Calculated properties

[vdW-DF-C09] ordered PtGe0.5Si0.5, (001) surface slab, about 11 Å thick, orientation given in the ordered crystal's axes, with carbon in place of the outermost silicon: work function Φ = 4.46 eV
[PBE+D3(BJ)] AgCuAl (I4mm), (100) surface, 14.2-Å-thick slab: work function Φ = 4.10 eV
[DFT (LDA)] rhombohedral germanium(II) selenide, 2D slab, 3-layer slab (remark: doubtful): work function Φ = 5.20 eV; vs experiment: GeSe (Pnma): work function = 5.27 eV (photoemission)
[hybrid DFT (HSE06)] ScTeCl, Si on the Sc site in a sheet, biaxial strain ε∥ = +1%, Si doping level 25% (remark: doubtful: the run may have ended in a false, metastable or unconverged electronic or spin state): work function Φ = 4.99 eV
[DFT (r2SCAN)] Re3N (P-6m2), (11-20) surface, 8.4 Å film: work function Φ = 4.82 eV
[DFT (LDA)] cobalt monoaluminide (CoAl) (P-6m2), (11-20) surface, 6.8-Å-thick slab: work function Φ = 4.20 eV
[optB88-vdW] SbGaSe2Te (R3m), 2D slab, 3-layer slab (remark: doubtful): work function Φ = 4.42 eV
[DFT (PBEsol)] epsilon-cobalt monosilicide, (001) surface, 13.2-Å-thick slab: work function Φ = 4.63 eV; vs experiment: CoSi (P213): work function = 4.87 eV (polycrystal)
[MS2] ordered W0.5Mo0.5Te2, 2D slab: work function Φ = 4.55 eV
[DFT (PBE)] hcp technetium, (10-10) surface, 9.4-Å-thick slab: work function Φ = 4.42 eV; vs experiment: Tc (P63/mmc): work function = 4.88 eV (polycrystal)
[r²SCAN+D3(BJ)] PdPtSTe (R3m), sheet, 3 layers (remark: doubtful): work function Φ = 5.74 eV
[DFT (r2SCAN)] HfSi4C5 (I-4), (100) surface, 3.5-Å-thick slab: work function Φ = 4.45 eV
[DFT (PBEsol)] PdNiGeSi (Pmc21), (010) surface, 18.2 Å film: work function Φ = 4.38 eV
[DFT (LDA)] Fe3PtNi2 (Cmmm), (100) surface, 3.7 Å film: work function Φ = 4.66 eV
[DFT (PBE)] Sr2Pb3 (P4/mbm), (100) surface, 12.6 Å film: work function Φ = 3.09 eV
[WC] Heusler LiPd2Ge (Fm-3m), (110) surface, 8.5 Å film: work function Φ = 4.29 eV